Relaxed structures from a DFT study of Ru on Sc's site in Sc2O3 (Ia-3)

They can include metastable forms and reference structures, such as a clean host or a free molecule. Learned potentials proposed many of the starting structures, and made any amorphous part.

A periodic cell (O48RuSc31, charge -2, atomic moments summing to 1 μB), relaxed in DD-RSH-CAM with forces of up to 0.11 eV/Å left:
80
Lattice="0 0 -9.8336 0 9.8336 0 9.8336 0 0" pbc="T T T"
Ru 9.816 0.003 -9.821
O 3.527 1.306 -8.876
O 6.275 3.636 -8.889
O 1.378 6.188 -8.89
O 8.322 8.51 -8.815
O 6.137 0.943 -8.456
O 0.957 3.54 -8.526
O 3.61 3.97 -8.45
O 8.528 5.856 -8.461
O 5.864 6.294 -8.538
O 3.999 8.458 -8.529
O 8.642 1.67 -8.385
O 1.358 8.82 -8.405
Sc 9.819 7.439 -7.772
Sc 4.904 2.458 -7.73
Sc 2.787 0.001 -7.4
Sc 7.734 0.06 -7.422
Sc 2.095 4.923 -7.384
Sc 7.027 4.908 -7.389
Sc 9.816 2.469 -7.02
Sc 4.931 7.394 -7.031
O 1.296 0.964 -6.299
O 8.52 3.988 -6.276
O 3.624 5.869 -6.306
O 6.223 8.898 -6.3
O 3.959 1.389 -6.205
O 5.864 3.535 -6.215
O 0.942 6.304 -6.239
O 8.886 8.468 -6.218
O 1.388 3.641 -5.855
O 6.299 6.217 -5.873
O 3.543 8.534 -5.875
O 8.463 1.307 -5.775
Sc 4.915 0.002 -4.921
Sc 9.832 0.002 -4.919
Sc 2.442 2.099 -4.905
Sc 7.381 2.812 -4.897
Sc 4.914 4.918 -4.922
Sc 9.829 4.922 -4.918
Sc 2.446 7.026 -4.942
Sc 7.387 7.74 -4.936
O 1.371 8.534 -4.053
O 6.286 1.303 -3.962
O 3.533 3.62 -3.967
O 8.442 6.204 -3.981
O 0.944 1.372 -3.622
O 8.884 3.534 -3.602
O 1.305 5.856 -3.556
O 3.964 6.297 -3.631
O 5.869 8.447 -3.64
O 3.604 0.941 -3.538
O 6.199 3.967 -3.532
O 8.532 8.875 -3.539
Sc 4.896 2.441 -2.807
Sc 0.016 7.376 -2.811
Sc 2.797 4.924 -2.451
Sc 7.73 4.917 -2.457
Sc 7.038 0 -2.44
Sc 2.093 9.788 -2.417
Sc 0.001 2.402 -2.07
Sc 4.921 7.377 -2.115
O 8.466 1.016 -1.432
O 1.292 3.979 -1.374
O 6.208 5.863 -1.389
O 1.179 8.204 -1.442
O 3.688 8.89 -1.384
O 5.819 1.372 -1.312
O 3.959 3.538 -1.304
O 8.872 6.297 -1.311
O 1.471 1.322 -1.012
O 8.448 3.653 -0.951
O 3.549 6.201 -0.954
O 6.301 8.525 -0.965
Sc 7.378 2.12 -0.009
Sc 2.432 2.787 0
Sc 4.91 4.916 -0.003
Sc 9.828 4.918 0
Sc 7.386 7.041 -0.006
Sc 2.449 7.72 0
Sc 4.914 9.831 -0.002

A periodic cell (O48RuSc31, charge -3, atomic moments summing to 2.1 μB), relaxed in DD-RSH-CAM with forces of up to 0.15 eV/Å left:
80
Lattice="0 0 -9.8336 0 9.8336 0 9.8336 0 0" pbc="T T T"
Sc 0.002 4.917 -9.825
Sc 4.901 4.879 -9.82
Sc 7.381 7.029 -9.789
Sc 2.445 7.71 -9.793
Sc 4.934 9.824 -9.823
Ru 0.309 0.568 -9.675
Sc 2.345 2.706 -9.747
O 3.565 1.261 -8.864
O 6.283 3.593 -8.875
O 1.382 6.175 -8.883
O 8.266 8.443 -8.681
O 0.91 3.627 -8.475
O 8.524 5.8 -8.451
O 5.864 6.269 -8.506
O 4.049 8.449 -8.52
O 6.158 0.927 -8.44
O 8.648 1.573 -8.425
O 3.599 3.941 -8.434
O 1.392 8.684 -8.261
Sc 4.913 2.428 -7.728
Sc 9.799 7.395 -7.714
Sc 7.707 0.006 -7.381
Sc 2.094 4.915 -7.377
Sc 7.036 4.87 -7.372
Sc 2.785 9.821 -7.402
Sc 0.046 2.386 -7.076
Sc 4.943 7.37 -7.014
O 1.327 0.922 -6.275
O 8.542 3.947 -6.279
O 3.651 5.844 -6.293
O 6.232 8.865 -6.277
O 3.98 1.374 -6.199
O 5.872 3.515 -6.185
O 0.949 6.271 -6.195
O 8.887 8.431 -6.137
O 1.401 3.586 -5.855
O 3.556 8.501 -5.856
O 8.465 1.259 -5.794
O 6.314 6.174 -5.846
Sc 2.462 2.071 -4.91
Sc 7.417 2.783 -4.886
Sc 0.011 4.868 -4.908
Sc 4.93 4.891 -4.898
Sc 2.462 6.99 -4.93
Sc 7.402 7.703 -4.892
Sc 0.009 9.814 -4.907
Sc 4.932 9.812 -4.924
O 1.381 8.485 -4.056
O 6.297 1.275 -3.967
O 3.542 3.585 -3.954
O 8.459 6.168 -3.961
O 0.959 1.355 -3.695
O 3.67 0.884 -3.556
O 8.909 3.527 -3.592
O 3.976 6.285 -3.596
O 5.88 8.43 -3.618
O 6.229 3.949 -3.523
O 1.323 5.817 -3.542
O 8.56 8.853 -3.502
Sc 4.898 2.423 -2.787
Sc 0.042 7.353 -2.784
Sc 2.177 9.727 -2.482
Sc 7.05 0.008 -2.445
Sc 2.821 4.89 -2.408
Sc 7.744 4.901 -2.434
Sc 0.088 2.392 -2.088
Sc 4.941 7.357 -2.085
O 8.447 1.139 -1.575
O 6.212 5.844 -1.371
O 1.158 8.256 -1.387
O 3.715 8.86 -1.377
O 1.773 1.371 -1.273
O 5.828 1.364 -1.294
O 4.005 3.542 -1.297
O 1.309 3.988 -1.349
O 8.871 6.317 -1.284
O 6.327 8.514 -0.957
O 8.445 3.692 -0.932
O 3.55 6.183 -0.92
Sc 7.408 2.117 -0.05

A periodic cell (O48RuSc31, charge -4, atomic moments summing to 1.1 μB), relaxed in DD-RSH-CAM:
80
Lattice="0 0 -9.8336 0 9.8336 0 9.8336 0 0" pbc="T T T"
Sc 4.975 4.947 -9.824
Sc 2.48 7.675 -9.738
O 6.301 3.635 -8.877
O 1.403 6.124 -8.866
O 3.514 1.32 -8.849
O 8.271 8.463 -8.661
O 0.982 3.515 -8.524
O 8.567 5.838 -8.477
O 5.865 6.29 -8.509
O 4.058 8.472 -8.495
O 6.136 0.962 -8.449
O 8.683 1.597 -8.447
O 3.669 3.986 -8.438
O 1.416 8.681 -8.256
Sc 4.915 2.46 -7.713
Sc 9.813 7.415 -7.726
Sc 7.728 0.056 -7.421
Sc 2.116 4.909 -7.37
Sc 7.045 4.946 -7.409
Sc 2.8 9.807 -7.366
Sc 9.806 2.474 -7.046
Sc 4.956 7.394 -7.019
O 1.317 0.983 -6.332
O 8.536 4.012 -6.283
O 3.635 5.871 -6.291
O 6.214 8.919 -6.281
O 3.983 1.39 -6.182
O 5.873 3.546 -6.205
O 0.95 6.293 -6.212
O 8.912 8.465 -6.209
O 1.388 3.651 -5.86
O 6.304 6.223 -5.865
O 8.463 1.344 -5.844
O 3.552 8.531 -5.837
Sc 7.39 7.775 -4.952
Sc 0.005 0.023 -4.948
Sc 4.918 0.012 -4.874
Sc 2.455 2.114 -4.915
Sc 7.39 2.816 -4.894
Sc 4.932 4.929 -4.903
Sc 0.013 4.953 -4.893
Sc 2.427 7.021 -4.908
O 6.277 1.331 -3.979
O 3.541 3.636 -3.965
O 8.437 6.26 -3.971
O 1.35 8.526 -4.05
O 0.953 1.421 -3.715
O 8.441 9.021 -3.749
O 8.901 3.554 -3.616
O 1.339 5.813 -3.567
O 3.974 6.304 -3.599
O 5.852 8.44 -3.586
O 3.599 0.949 -3.54
O 6.221 3.975 -3.529
Sc 4.906 2.426 -2.804
Sc 9.707 7.524 -2.755
Sc 2.811 4.945 -2.441
Sc 7.766 4.909 -2.444
Sc 7.082 9.735 -2.38
Sc 2.024 9.757 -2.399
Sc 0.077 2.411 -2.112
Sc 4.903 7.391 -2.065
O 8.411 1.186 -1.574
O 1.333 4.01 -1.37
O 6.262 5.887 -1.387
O 3.629 8.882 -1.362
O 5.795 1.37 -1.286
O 4.013 3.556 -1.299
O 8.963 6.163 -1.342
O 1.216 8.047 -1.346
O 1.606 1.413 -1.112
Ru 9.526 9.411 -1.021
O 8.46 3.642 -0.934
O 3.574 6.188 -0.909
O 6.181 8.522 -0.879
Sc 7.547 7.171 -0.135
Sc 4.876 0.019 -0.002
Sc 7.383 2.131 -0.009
Sc 2.481 2.814 -0.02
Sc 0.015 4.897 -0.002

A periodic cell (O48RuSc31, charge -5), relaxed in DD-RSH-CAM:
80
Lattice="0 0 -9.8336 0 9.8336 0 9.8336 0 0" pbc="T T T"
Sc 7.374 2.13 -9.816
Sc 4.97 4.957 -9.825
Sc 2.492 7.669 -9.729
O 6.289 3.655 -8.874
O 1.391 6.118 -8.875
O 3.522 1.321 -8.847
O 8.244 8.483 -8.649
O 0.966 3.513 -8.518
O 8.52 5.863 -8.517
O 5.723 6.258 -8.466
O 4.09 8.496 -8.489
O 6.132 0.977 -8.438
O 8.677 1.605 -8.419
O 3.631 3.973 -8.44
O 1.475 8.667 -8.215
Sc 9.806 7.442 -7.766
Sc 4.901 2.474 -7.713
Sc 7.721 0.067 -7.407
Sc 2.091 4.911 -7.376
Sc 7.011 4.983 -7.432
Sc 2.823 9.816 -7.353
Sc 9.795 2.478 -7.032
Sc 4.936 7.409 -7.002
O 1.318 0.99 -6.334
O 8.506 4.04 -6.292
O 3.595 5.873 -6.287
O 6.202 8.957 -6.272
O 3.987 1.4 -6.172
O 5.855 3.56 -6.208
O 0.911 6.289 -6.237
O 8.912 8.473 -6.232
O 1.378 3.652 -5.864
O 6.289 6.245 -5.864
O 8.463 1.356 -5.821
O 3.556 8.537 -5.811
Sc 7.392 7.784 -4.961
Sc 0.012 0.022 -4.945
Sc 2.453 2.122 -4.908
Sc 7.373 2.831 -4.899
Sc 4.913 4.941 -4.899
Sc 9.821 4.95 -4.9
Sc 2.407 7.003 -4.921
Sc 4.922 0.017 -4.849
O 1.354 8.513 -4.098
O 6.28 1.348 -3.974
O 3.537 3.648 -3.968
O 8.429 6.261 -3.979
O 8.426 9.038 -3.795
O 0.963 1.433 -3.717
O 8.88 3.537 -3.617
O 1.349 5.748 -3.61
O 3.97 6.312 -3.592
O 5.862 8.444 -3.587
O 3.598 0.961 -3.533
O 6.194 3.991 -3.531
Sc 4.902 2.428 -2.797
Sc 9.728 7.545 -2.756
Sc 2.796 4.946 -2.434
Sc 7.771 4.9 -2.444
Sc 2.01 9.713 -2.392
Sc 7.161 9.738 -2.363
Sc 0.061 2.334 -2.083
Sc 4.929 7.397 -2.064
O 8.416 1.161 -1.426
O 1.323 3.965 -1.372
O 6.282 5.899 -1.385
O 9.02 6.12 -1.378
O 1.343 7.907 -1.409
O 3.685 8.889 -1.355
O 5.803 1.389 -1.285
O 3.984 3.548 -1.301
Ru 9.634 9.351 -1.066
O 1.571 1.355 -1.031
O 8.448 3.63 -0.936
O 3.588 6.179 -0.914
O 6.237 8.558 -0.908
Sc 7.675 7.271 -0.25
Sc 4.898 0.025 -0.007
Sc 2.464 2.802 -0.015
Sc 0 4.882 -0.009

A periodic cell (O48RuSc31, charge -5), relaxed in HSE06 with forces of up to 0.11 eV/Å left:
80
Lattice="0 0 -9.8336 0 9.8336 0 9.8336 0 0" pbc="T T T"
Sc 4.891 0.025 -9.832
Sc 7.384 2.113 -9.807
Sc 2.469 7.706 -9.731
O 6.298 3.645 -8.887
O 1.41 6.137 -8.886
O 3.511 1.315 -8.848
O 8.236 8.494 -8.655
O 0.975 3.506 -8.534
O 8.544 5.844 -8.516
O 5.767 6.269 -8.487
O 4.075 8.49 -8.494
O 6.151 0.963 -8.419
O 8.715 1.602 -8.418
O 3.643 4 -8.428
O 1.453 8.698 -8.193
Sc 9.808 7.445 -7.767
Sc 4.909 2.476 -7.721
Sc 7.74 0.068 -7.393
Sc 2.092 4.916 -7.376
Sc 7.024 4.968 -7.433
Sc 2.83 9.82 -7.345
Sc 9.812 2.478 -7.026
Sc 4.941 7.399 -7.007
O 1.313 0.992 -6.341
O 8.529 4.031 -6.297
O 3.611 5.86 -6.294
O 6.207 8.935 -6.282
O 4.013 1.411 -6.179
O 5.85 3.555 -6.207
O 0.906 6.294 -6.226
O 8.941 8.47 -6.217
O 6.292 6.214 -5.862
O 8.464 1.349 -5.8
O 1.403 3.652 -5.845
O 3.556 8.537 -5.805
Sc 7.388 7.764 -4.971
Sc 0.008 0.03 -4.93
Sc 4.926 0.007 -4.856
Sc 2.464 2.111 -4.907
Sc 7.38 2.833 -4.895
Sc 4.92 4.935 -4.898
Sc 9.832 4.949 -4.896
Sc 2.406 7.009 -4.919
O 1.355 8.538 -4.096
O 6.287 1.329 -3.995
O 3.532 3.64 -3.976
O 8.405 6.228 -4.006
O 8.398 9.024 -3.8
O 0.96 1.462 -3.706
O 8.903 3.53 -3.617
O 1.339 5.779 -3.595
O 3.977 6.316 -3.604
O 5.829 8.418 -3.605
O 3.613 0.939 -3.526
O 6.2 3.991 -3.518
Sc 4.907 2.418 -2.803
Sc 9.711 7.548 -2.776
Sc 7.769 4.894 -2.441
Sc 2.807 4.955 -2.435
Sc 2.002 9.72 -2.398
Sc 7.127 9.723 -2.371
Sc 0.059 2.336 -2.073
Sc 4.908 7.402 -2.06
O 8.388 1.157 -1.467
O 1.322 3.994 -1.382
O 6.264 5.896 -1.404
O 9.001 6.14 -1.381
O 1.309 7.936 -1.418
O 5.786 1.39 -1.276
O 4.005 3.554 -1.295
O 3.657 8.921 -1.345
Ru 9.586 9.342 -1.063
O 1.571 1.357 -1.033
O 8.447 3.634 -0.908
O 3.588 6.201 -0.898
O 6.214 8.547 -0.892
Sc 7.654 7.246 -0.232
Sc 2.47 2.81 -0.019
Sc 0.007 4.89 -0.013
Sc 4.977 4.959 0.001

A periodic cell (O48RuSc31, charge -3, atomic moments summing to 2 μB), relaxed in HSE06 with forces of up to 0.10 eV/Å left:
80
Lattice="0 0 -9.8336 0 9.8336 0 9.8336 0 0" pbc="T T T"
Sc 4.903 4.876 -9.818
Sc 9.831 4.914 -9.815
Sc 7.389 7.023 -9.793
Sc 2.431 7.732 -9.817
Ru 0.327 0.666 -9.711
Sc 2.344 2.73 -9.734
O 3.578 1.27 -8.875
O 6.295 3.595 -8.89
O 1.391 6.197 -8.895
O 8.303 8.458 -8.737
O 0.897 3.636 -8.451
O 5.85 6.268 -8.516
O 4.034 8.433 -8.532
O 6.186 0.894 -8.445
O 8.692 1.557 -8.41
O 3.617 3.955 -8.404
O 8.531 5.805 -8.43
O 1.369 8.758 -8.315
Sc 4.927 2.422 -7.738
Sc 9.813 7.408 -7.741
Sc 2.093 4.925 -7.366
Sc 7.031 4.869 -7.37
Sc 2.793 9.827 -7.41
Sc 7.729 9.823 -7.389
Sc 0.05 2.394 -7.043
Sc 4.933 7.364 -7.012
O 1.318 0.903 -6.266
O 8.545 3.961 -6.272
O 3.644 5.835 -6.286
O 6.221 8.867 -6.292
O 3.995 1.374 -6.204
O 5.867 3.495 -6.19
O 0.937 6.28 -6.196
O 8.902 8.418 -6.164
O 8.466 1.267 -5.792
O 1.422 3.603 -5.82
O 6.314 6.176 -5.834
O 3.548 8.51 -5.842
Sc 2.46 2.061 -4.902
Sc 7.419 2.789 -4.884
Sc 0.008 4.877 -4.901
Sc 4.927 4.88 -4.898
Sc 2.46 6.984 -4.921
Sc 7.396 7.703 -4.9
Sc 0 9.81 -4.902
Sc 4.933 9.813 -4.931
O 1.379 8.486 -4.054
O 6.303 1.273 -3.985
O 3.532 3.593 -3.955
O 8.447 6.173 -3.972
O 0.935 1.343 -3.67
O 3.653 0.887 -3.569
O 8.925 3.515 -3.595
O 3.99 6.273 -3.607
O 5.855 8.404 -3.63
O 6.218 3.951 -3.506
O 1.315 5.809 -3.525
O 8.548 8.851 -3.505
Sc 4.896 2.419 -2.791
Sc 0.03 7.358 -2.789
Sc 2.16 9.724 -2.495
Sc 7.034 9.827 -2.451
Sc 2.825 4.887 -2.398
Sc 7.751 4.891 -2.431
Sc 0.094 2.38 -2.051
Sc 4.939 7.341 -2.084
O 8.451 1.075 -1.563
O 6.212 5.822 -1.377
O 1.101 8.299 -1.381
O 3.695 8.853 -1.399
O 1.822 1.373 -1.261
O 5.811 1.354 -1.294
O 4.015 3.531 -1.288
O 1.304 4.018 -1.327
O 8.885 6.314 -1.279
O 8.433 3.667 -0.916
O 3.546 6.189 -0.911
O 6.331 8.517 -0.945
Sc 7.427 2.084 -0.045
Sc 4.927 9.818 0.001

A periodic cell (O48RuSc31, charge +4, atomic moments summing to 1.1 μB), relaxed in HSE06 with forces of up to 0.17 eV/Å left:
80
Lattice="0 0 -9.8336 0 9.8336 0 9.8336 0 0" pbc="T T T"
Sc 7.299 2.165 -9.789
Sc 9.817 4.934 -9.828
O 8.531 8.623 -9.054
O 3.361 1.227 -8.993
O 6.334 3.651 -8.874
O 1.374 6.266 -8.883
O 8.998 1.297 -8.668
O 5.846 6.324 -8.558
O 0.915 3.573 -8.544
O 3.902 8.46 -8.533
O 1.18 9.072 -8.52
O 6.167 0.975 -8.431
O 3.623 3.901 -8.435
O 8.531 5.922 -8.45
Sc 9.816 7.338 -7.708
Sc 4.987 2.551 -7.634
Sc 2.11 4.937 -7.354
Sc 7.042 4.973 -7.353
Sc 7.708 0.001 -7.344
Sc 2.789 9.813 -7.279
Sc 0.038 2.494 -7.017
Sc 4.897 7.366 -7.033
O 1.285 0.933 -6.276
O 3.954 1.388 -6.287
O 8.551 3.985 -6.322
O 3.624 5.858 -6.309
O 6.202 8.9 -6.334
O 5.879 3.552 -6.195
O 0.932 6.326 -6.214
O 8.876 8.461 -6.229
O 8.441 1.305 -5.93
O 1.385 3.63 -5.864
O 6.303 6.231 -5.856
O 3.51 8.547 -5.837
Sc 0.005 0.021 -4.92
Sc 4.925 0.002 -4.936
Sc 2.466 2.137 -4.91
Sc 7.387 2.813 -4.92
Sc 4.915 4.938 -4.902
Sc 9.83 4.93 -4.929
Sc 2.454 7.021 -4.901
Sc 7.344 7.717 -4.942
O 6.307 1.289 -3.991
O 3.541 3.628 -3.981
O 8.44 6.245 -3.978
O 1.38 8.543 -3.922
O 0.964 1.395 -3.581
O 8.907 3.531 -3.631
O 3.964 6.302 -3.624
O 5.852 8.441 -3.638
O 3.634 0.941 -3.545
O 6.216 3.975 -3.538
O 1.277 5.86 -3.52
O 8.559 8.96 -3.459
Sc 4.93 2.481 -2.815
Sc 9.804 7.335 -2.818
Sc 2.141 0.001 -2.509
Sc 2.81 4.912 -2.483
Sc 7.713 4.907 -2.48
Sc 6.941 9.794 -2.506
Sc 0.022 2.531 -2.159
Sc 4.898 7.343 -2.128
O 8.708 0.685 -1.39
O 1.278 3.953 -1.402
O 6.204 5.844 -1.392
O 3.603 8.889 -1.383
O 5.938 1.379 -1.284
O 3.971 3.524 -1.285
O 8.892 6.275 -1.299
O 0.819 8.522 -1.197
O 8.445 3.533 -0.961
O 3.514 6.208 -0.931
O 6.279 8.526 -0.942
O 1.352 1.198 -0.762
Sc 7.346 6.997 -0.053
Sc 2.421 2.909 -0.001
Sc 4.915 4.924 -0.008
Sc 2.499 7.705 -0.006
Ru 0.025 9.801 0
Sc 4.963 9.768 -0.012

A periodic cell (O48RuSc31, charge -3), relaxed in DD-RSH-CAM:
80
Lattice="0 0 -9.8336 0 9.8336 0 9.8336 0 0" pbc="T T T"
Sc 7.387 7.083 -9.818
O 3.525 1.317 -8.889
O 6.316 3.628 -8.872
O 8.428 8.569 -8.859
O 1.427 6.225 -8.732
O 0.972 3.559 -8.589
O 6.156 0.948 -8.463
O 8.722 1.558 -8.462
O 8.588 5.896 -8.475
O 5.898 6.307 -8.505
O 4.026 8.481 -8.516
O 1.347 8.855 -8.47
O 3.645 3.965 -8.441
Sc 0.009 7.433 -7.753
Sc 4.921 2.468 -7.732
Sc 7.746 0.05 -7.429
Sc 2.109 4.908 -7.374
Sc 7.057 4.937 -7.397
Sc 2.798 9.826 -7.418
Sc 9.826 2.473 -7.077
Sc 4.925 7.401 -7.025
O 1.289 0.943 -6.318
O 8.518 3.968 -6.314
O 3.624 5.883 -6.289
O 6.226 8.912 -6.297
O 3.965 1.387 -6.23
O 5.867 3.55 -6.222
O 0.929 6.32 -6.226
O 8.889 8.47 -6.221
O 1.37 3.61 -5.897
O 6.307 6.236 -5.858
O 3.527 8.554 -5.862
O 8.458 1.309 -5.836
Sc 9.819 4.935 -4.95
Sc 4.914 0.011 -4.919
Sc 9.818 0.001 -4.908
Sc 2.448 2.126 -4.937
Sc 7.374 2.817 -4.924
Sc 4.887 4.926 -4.894
Sc 2.428 7.007 -4.923
Sc 7.398 7.756 -4.906
O 6.282 1.325 -3.975
O 3.55 3.606 -4.045
O 8.469 6.247 -3.958
O 1.374 8.501 -3.901
O 0.937 1.394 -3.667
O 1.346 5.72 -3.74
O 8.865 3.535 -3.645
O 3.95 6.322 -3.568
O 5.86 8.463 -3.624
O 8.507 8.933 -3.561
O 3.597 0.961 -3.542
O 6.189 3.982 -3.538
Sc 4.866 2.502 -2.821
Sc 0.053 7.352 -2.659
Sc 7.704 4.93 -2.466
Sc 7.04 0.023 -2.446
Sc 2.074 0.055 -2.445
Sc 2.67 5.149 -2.296
Sc 9.816 2.446 -2.094
Sc 4.924 7.389 -2.072
O 8.502 1.004 -1.426
O 1.298 3.903 -1.405
O 6.206 5.872 -1.392
O 1.366 6.51 -1.398
O 3.55 8.883 -1.394
O 5.827 1.4 -1.319
O 3.949 3.577 -1.305
O 8.698 6.334 -1.329
O 1.423 1.328 -1.008
O 8.463 3.689 -0.976
O 6.278 8.581 -0.95
O 3.738 6.278 -0.789
Sc 0.159 5.14 -0.168
Ru 0.111 9.687 -0.211
Sc 2.345 7.687 -0.069
Sc 4.882 0.015 -0.008
Sc 7.41 2.138 -0.016
Sc 2.439 2.806 -0.013
Sc 4.956 4.917 -0.001
